Calculated properties

| compound | space group | case | theory | result | experiment |
|---|---|---|---|---|---|
| LaP2 | P21/c | - | r2SCAN+rVV10 | crystal density 4.89 g/cc; decomposition energy (negative if stable) 9 meV/atom; cohesion energy 5.05 eV/atom | LaP2 (high-temperature LaAs2 type, Cc): density = 4.86 g/cm³ (single crystal) |
| Ni3P | Pm-3m, no. 221 | - | DFT (PBE) | atomic volume 10.7 Å³/atom | Ni3P (I-4): volume = 10.98 Å³/atom (diffraction) |
| TiCoS2 | P-3m1, no. 164 | - | r2SCAN meta-GGA | atomic volume 15.8 Å³/atom | - |
| PtMg2Ba | Cmcm, no. 63 | (0 1 0) surface | r2SCAN+rVV10 | work function Φ 2.21 eV | - |